Simulation summary

Calculations on NaCuC2 (P4/mmm) (under uniaxial strain of +1% in the [100] direction, other dimensions fixed) with rev-vdW-DF2 yield a calculated band gap of 1.04 eV.
With HSE06, we obtain for Be2PN3 (Cmc21) (2.5 GPa) a calculated band gap of 6.32 eV.
With PBEsol, we obtain for cesium arsenate (Cs3AsO4) (P63) a calculated band gap of 2.68 eV.
Calculations on BaIr2Ru (R3m) (in the BaIr2Ni lattice) with WC yield a calculated band gap of 0.00 eV.
Calculations on Mg2HfPt3 (P4/mmm) with r2SCAN yield a calculated band gap of 0.00 eV.
Calculations on LaCuSnS3 (P21/m) ((001) biaxial strain, ε = -1%) with HSE06 yield a calculated band gap of 1.93 eV.
Calculations on GaIn4N5 (I-4m2) (on the lattice of ScIn4N5) with vdW-DF yield a calculated band gap of 0.00 eV. In experiments on Ga0.2In0.8N (alloy, P63mc), the band gap is 0.98 eV (film, 10 K, photoluminescence).
Calculations on Cd4SSe2Te (P-4m2) with mBEEF yield a calculated band gap of 1.10 eV.
Calculations on AlSeCl (P3m1) with HSE06+D3 yield a calculated band gap of 4.63 eV.
Calculations on Sn2S2SeTe (Pm) with r2SCAN+D3(BJ) yield a calculated band gap of 0.15 eV.
Calculations on ordered In0.5Al0.5N (P-4m2) (1.5 GPa) with PBEsol+D3 yield a calculated band gap of 1.32 eV. Experimentally, In0.5Al0.5N (alloy, wurtzite, P63mc) has an optical gap of 2.56 eV (film, sputtered on sapphire, degenerate n-type 10^20-10^21 cm-3, Burstein-Moss shifted).
Calculations on MgZn2CdTeSSe2 (Pm) with evGW0@r2SCAN yield a calculated band gap of 2.21 eV.
With PBEsol, we obtain for NbMo (Cmmm) a calculated band gap of 0.00 eV.
With r2SCAN, we obtain for Rb3K2AgBiSb (R3m) a calculated band gap of 0.95 eV.
With r2SCAN+rVV10, we obtain for Ag2CdGeSe2Te2 (Fmm2) a calculated band gap of 0.00 eV.
With MVS, we obtain for MgRuPb2O6 (C2/m) a calculated band gap of 0.00 eV.